DFT results

We ran DFT-r2SCAN on tetragonal SrNiGa3 (space group I4mm) and found that its magnetization M is 0.00 μB/atom.
When monoclinic Cs3ScICl5 (space group C2/c) is calculated with r²SCAN+rVV10, the magnetization M is 0.00 μB/atom.
We ran DFT-r2SCAN on tetragonal U2CoSb4 (space group P-4m2) and found that its magnetization M is 0.00 μB/atom. Measurements on UCo0.5Sb2 (alloy, P4/nmm) find a saturation moment per atom of 0.3171 μB (1.9 K, spontaneous magnetization along the easy axis).
We ran r²SCAN+rVV10 on KAgCa2Cl6 (space group Cmcm) and found that its magnetization M is 0.00 μB/atom.
We ran DFT-r2SCAN on rock-salt ZrC (space group Fm-3m) and found that its magnetization M is 0.00 μB/atom.
When tetragonal BaPdZn (space group P4/nmm) is calculated with DFT-r2SCAN, the magnetization M is 0.00 μB/atom.
We ran r²SCAN+rVV10 on cubic PaN2 (space group Fm-3m) (remark: the magnetic order is undecided) and found that its magnetization M is 0.20 μB/atom.
When tetragonal Hf3GeO8 (space group I-42m) is calculated with DFT-r2SCAN, the magnetization M is 0.00 μB/atom.
We ran r²SCAN+rVV10 on monoclinic Rb2In2S5 (space group C2/c) and found that its magnetization M is 0.00 μB/atom.
We ran DFT-r2SCAN on monoclinic Ta3N5 (space group C2/m) and found that its magnetization M is 0.00 μB/atom.
We ran DFT-r2SCAN on cubic MnNi6Al (space group Fm-3m) and found that its magnetization M is 0.78 μB/atom. In the lab, Mn0.5Al0.5Ni3 (alloy, Pm-3m) shows a saturation moment per atom of 0.465 μB (Spontaneous magnetisation extrapolated to 0 K).
When PbSnF8 (space group I-4m2) is calculated with r²SCAN+rVV10, the magnetization M is 0.00 μB/atom.
We ran DFT-r2SCAN on tetragonal PbZnF4 (space group I4_1/a) and found that its magnetization M is 0.00 μB/atom.
When hexagonal LaB2N3 (space group P6_3/mcm) is calculated with r²SCAN+rVV10, the magnetization M is 0.00 μB/atom.
When orthorhombic Ba2ScInO5 (space group Ima2) is calculated with DFT-r2SCAN, the magnetization M is 0.00 μB/atom.
We ran DFT-r2SCAN on tetragonal TiSn2O4 (space group P4_2/mbc) and found that its magnetization M is 0.00 μB/atom.
When tetragonal La2Th3N5 (space group I4/mmm) is calculated with r²SCAN+rVV10, the magnetization M is 0.00 μB/atom.
When rhombohedral Cs4Au7Sn2 (space group R-3m) is calculated with DFT-PBE, the magnetization M is 0.00 μB/atom.
We ran DFT-r2SCAN on monoclinic Cd2P2O7 (space group C2/m) and found that its magnetization M is 0.00 μB/atom.
We ran r²SCAN+rVV10 on trigonal HfSnS4 (space group P-3m1) and found that its magnetization M is 0.00 μB/atom.
When orthorhombic BeUO4 (space group Cmcm) is calculated with r²SCAN+rVV10, the magnetization M is 0.00 μB/atom.
We ran r²SCAN+rVV10 on elpasolite Cs2NaErCl6 (remark: 4f moments left out) and found that its magnetization M is 0.00 μB/atom.
When monoclinic Pb2Sn(PO4)2 (space group C2/c) is calculated with vdW-DF3-opt2, the magnetization M is 0.00 μB/atom.
We ran DFT-PBE on orthorhombic SrPb (space group Cmcm) and found that its magnetization M is 0.00 μB/atom.
We ran DFT-r2SCAN on hexagonal ZnIn2Ga2O7 (space group P6_3mc) and found that its magnetization M is 0.00 μB/atom.
We ran DFT-r2SCAN on tetragonal Rb2HgO2 (space group I4/mmm) and found that its magnetization M is 0.00 μB/atom.
We ran DFT-r2SCAN on TbNiSi2 (space group Cmcm) (remark: 4f moments left out) and found that its magnetization M is 0.00 μB/atom.
When tetragonal LaBe2Si2 (space group I4/mmm) is calculated with DFT-PBE, the magnetization M is 0.00 μB/atom.
When Ba2Rh (space group Fm-3m) is calculated with r²SCAN+rVV10, the magnetization M is 0.00 μB/atom.
When monoclinic BiHg2O(BO3) (space group Cm) is calculated with r²SCAN+rVV10, the magnetization M is 0.00 μB/atom.
We ran DFT-PBE on Ba7Cu4S4 (space group P-3m1) and found that its magnetization M is 0.00 μB/atom.
We ran DFT-r2SCAN on monoclinic Pb3O2Se (space group Cm) and found that its magnetization M is 0.00 μB/atom.